DFT results

SiGeO4 (P21/c); DFT (PBE); volume 8.2 Å³/atom
TiS2 (P-3m1), isolated sheet, 3L; DFT-LDA; work function 6.10 eV
rhombohedral Sb (R-3m); DFT (PBEsol); volume 29.8 Å³/atom [observed: volume 29.99 Å³/atom (78 K, diffraction)]
LiPd2BiO4 (P4/nmm); DFT (PBE); calculated band gap 0.34 eV
Fe3Co2 (Fmmm); r2SCAN meta-GGA; magnetic moment 2.32 μB/atom
SiGe5N8 (Pm), neutral V_Ge center (site 4 of 5), supercell size: 28 atoms; DFT-LDA; net spin moment of the cell 4 μB; largest spin moment on one atom 1.041 μB
RuNiGe2 (P21), (100) surface, 9.5 Å film; DFT (PBE); work function 4.39 eV
Al2PbGeI2, Sn_Ge center in a sheet, site fraction 1/4; DFT-LDA (remark: doubtful: it includes the strain energy of another functional's geometry); substitution energy 0.10 eV
GeSi2C2Sn (I-4m2), neutral C_i center, supercell size: 54 atoms; DFT (PBEsol); largest shift of a host atom 1.101 Å
NaLiTaNbO6 (R3); r2SCAN meta-GGA; hole mass (harmonic mean over directions) 3.056 m_e
Ni2GeSi (P21/m), (010) surface plane, 10.1-Å-thick slab; DFT (PBEsol); density of states within about 0.2 eV of the Fermi level 0.390 states/eV per atom
B1 CsCl, (110) surface plane, 9.7-Å-thick slab; DFT (PBE); ionization potential 5.52 eV [observed: CsCl (Pm-3m): ionisation energy 7.71 eV (photoelectric threshold)]
In3Al2As2Sb3 (Imm2), (100) surface plane, 8.9-Å-thick slab; r2SCAN meta-GGA; calculated smallest direct gap 0.969 eV
alpha-AuTi3 (Pm-3m), (111) surface, 11.6 Å film; r2SCAN meta-GGA; surface energy 1.97 J/m2
MoPI (P63mc), sheet, 1 layer; PBE+D3(BJ); mean distance to the nearest neighbour 2.555 Å; height between the outermost atoms 3.455 Å; lattice constant a 3.405 Å
CaLaSn (P63/mmc); DFT (PBE); volume 31.4 Å³/atom
Mo3S4Se2, neutral S_Se center (site 2 of 2) in a sheet, supercell size: 27 atoms; HSE06@PBE; calculated widest gap near the Fermi level 2.229 eV; calculated gap between filled and empty levels 2.229 eV
CsCrS2 (R-3m), P_S center, site fraction 1/14; r2SCAN meta-GGA; net spin moment of the cell 20 μB; largest spin moment on one atom 2.882 μB
PdNiSi2 (Pmc21), (010) surface plane, 11.7-Å-thick slab; DFT (PBEsol); surface energy 2.05 J/m2
TiPd3Si3Ge (Pm); DFT (PBEsol); volume 14.9 Å³/atom
MgCdZnO3 (P3m1); MACE-MPA-0 (machine-learned potential); formation energy -1.79 eV/atom
quartz (SiO2) (P3121), (0001) surface plane, 12.9-Å-thick slab; DFT (PBEsol); calculated smallest direct gap 3.726 eV [observed: bulk SiO2 (P42/mnm): optical gap 8.75 eV (single crystal, 290 K, optical absorption threshold)]
Cd5ZnSSe5 (Cm), Au_Cd center (site 1 of 5), with 20% gold; DFT (PBE); calculated gap between filled and empty levels 0.000 eV
BaSrSnTiO6 (Pmm2); DFT (PBE); mean distance from Sr to its 12 nearest neighbours 2.880 Å
cubic VC, (001) surface plane, 18.5-Å-thick slab; DFT (PBEsol); mean distance to the nearest neighbour 2.020 Å; distance between the film's outermost nuclei 16.59 Å; shortest distance between two atoms 1.920 Å
Ge2Sc2SeTe4 (Cm), (010) surface plane, 5.8-Å-thick slab; r2SCAN meta-GGA; surface energy 0.16 J/m2
PdNiGeSi (Pmn21), (100) surface plane, 5.1-Å-thick slab; DFT (PBE); surface energy 1.23 J/m2
HfWO5 (Pmc21), neutral Li_i center, supercell size: 28 atoms; DFT (PBEsol); largest shift of a host atom 0.274 Å
Y3In2Al3N8 (Cm); DFT (PBEsol); static dielectric constant 44.4
CdCl2-type NiCl2, isolated sheet, 2L; PBE+D3(BJ); magnetic moment 0.67 μB/atom
AgCu5Sn2 (Pmm2), Li substituting for Ag, 1 in 4; r2SCAN meta-GGA; substitution energy -0.82 eV
CdO, film with its surfaces parallel to the (001) planes, thickness ~7 Å, Mn replacing the outermost Cd atoms; revPBE; calculated band gap 0.00 eV